First-principles data

## half-Heusler LuNiSb, at 12 GPa
r2SCAN meta-GGA results
remark: without LO-TO splitting
highest Γ-point phonon frequency: 227 1/cm

## Pb4SnS3Se2 (Imm2), -3% biaxial strain in the (100) plane
r2SCAN meta-GGA results
remark: without LO-TO splitting
highest Γ-point phonon frequency: 220 1/cm

## Ga4BSb5 (I-4m2)
r2SCAN meta-GGA results
remark: without LO-TO splitting
highest Γ-point phonon frequency: 495 1/cm

## 1T-tantalum disulfide
DFT-LDA results
remark: without LO-TO splitting
highest Γ-point phonon frequency: 380 1/cm
observed: TaS2 (2H, P63/mmc): highest zone-centre phonon = 400 cm⁻¹ (Raman spectroscopy)

## HfTiO4 (I41md), +2.4% uniaxial strain along [001]
DFT (PBEsol) results
remark: without LO-TO splitting
highest Γ-point phonon frequency: 795 1/cm

## GaBP2 (P-4m2)
r2SCAN meta-GGA results
remark: without LO-TO splitting
highest Γ-point phonon frequency: 683 1/cm

## RbFeF6 (R-3m)
DFT (PBEsol) results
remark: without LO-TO splitting
highest Γ-point phonon frequency: 667 1/cm

## CuNbF6 (Fm-3m)
DFT-LDA results
remark: without LO-TO splitting
highest Γ-point phonon frequency: 662 1/cm

## MnSbO2I (P21/m), on the lattice of CdSbO2I
r2SCAN meta-GGA results
remark: without LO-TO splitting
highest Γ-point phonon frequency: 528 1/cm

## CsSrIrH6 (F-43m)
PET-OMat-S+D3(BJ) (machine-learned potential) results
remark: without LO-TO splitting
highest Γ-point phonon frequency: 1990 1/cm

## HfRh2Fe (P4/mmm)
r2SCAN meta-GGA results
remark: not the ground state; without LO-TO splitting
highest Γ-point phonon frequency: 225 1/cm

## CdAlSbSe (R3m)
DFT (PBEsol) results
remark: without LO-TO splitting
highest Γ-point phonon frequency: 336 1/cm

## HfRu2TiO8 (Cmmm)
PET-OMAD-S (machine-learned potential) results
remark: without LO-TO splitting
highest Γ-point phonon frequency: 806 1/cm

## Al2CS (P-4m2)
PET-OMat-S (machine-learned potential) results
remark: without LO-TO splitting
highest Γ-point phonon frequency: 695 1/cm

## KLiMgO2 (C2/m)
MACE-MPA-0 (machine-learned potential) results
remark: without LO-TO splitting
highest Γ-point phonon frequency: 567 1/cm

## SrHgIn2Ge (I4mm), -2.4% biaxial strain in the (110) plane, other dimensions held
PET-MAD-S 1.6 (machine-learned potential) results
remark: without LO-TO splitting
highest Γ-point phonon frequency: 201 1/cm

## CsRbSn2O3 (C2), on the lattice of CsKSn2O3
DFT (PBEsol) results
remark: without LO-TO splitting
highest Γ-point phonon frequency: 647 1/cm

## Ti2Ag (I4/mmm), -0.5% uniaxial strain along [001]
DFT (PBEsol) results
remark: without LO-TO splitting
highest Γ-point phonon frequency: 298 1/cm

## cesium magnesium bromide (CsMgBr3) (P63/mmc)
vdW-DF3-opt1 results
remark: without LO-TO splitting
highest Γ-point phonon frequency: 335 1/cm

## KSbO2 (C2/c)
r2SCAN meta-GGA results
remark: without LO-TO splitting
highest Γ-point phonon frequency: 613 1/cm

## In2Se (P-3m1)
SevenNet-0 (machine-learned potential) results
remark: without LO-TO splitting
highest Γ-point phonon frequency: 121 1/cm

## Y2S2Se (Immm)
DFT-LDA results
remark: without LO-TO splitting
highest Γ-point phonon frequency: 314 1/cm

## K2Tl3InBr6 (C2), +1% biaxial strain in the (001) plane
DFT (PBEsol) results
remark: without LO-TO splitting
highest Γ-point phonon frequency: 121 1/cm

## MgZn4Se3Te2 (R3m), +2% biaxial strain in the (0001) plane
HSE06 hybrid DFT results
remark: without LO-TO splitting
highest Γ-point phonon frequency: 302 1/cm

## IrIn2 (Fm-3m)
r2SCAN meta-GGA results
remark: without LO-TO splitting
highest Γ-point phonon frequency: 149 1/cm

## Ag2CuSbS4 (I-42m)
r2SCAN meta-GGA results
remark: without LO-TO splitting
highest Γ-point phonon frequency: 327 1/cm

## Be3MgTe4 (P-43m)
DFT (PBEsol) results
remark: without LO-TO splitting
highest Γ-point phonon frequency: 482 1/cm

## Ag2CdSiSe4 (I-42m), -0.5% uniaxial strain along [001]
DFT (PBEsol) results
remark: without LO-TO splitting
highest Γ-point phonon frequency: 398 1/cm

## cupric oxide (CuO) (P42/mmc)
r2SCAN meta-GGA results
remark: without LO-TO splitting
highest Γ-point phonon frequency: 536 1/cm
observed: CuO (monoclinic (tenorite), C2/c): highest zone-centre phonon = 625 cm⁻¹ (powder, 300 K, Raman spectroscopy)

## Cd2HgSeTe2 (Cm), +2.25% shear strain between [001] and [010]
HSE06 hybrid DFT results
remark: without LO-TO splitting
highest Γ-point phonon frequency: 172 1/cm

## LaSc4 (I4/mmm), +2.4% uniaxial strain along [001]
DFT (PBEsol) results
remark: without LO-TO splitting
highest Γ-point phonon frequency: 203 1/cm

## Ga3Al2P4Sb (R3m)
DFT (PBEsol) results
remark: without LO-TO splitting
highest Γ-point phonon frequency: 437 1/cm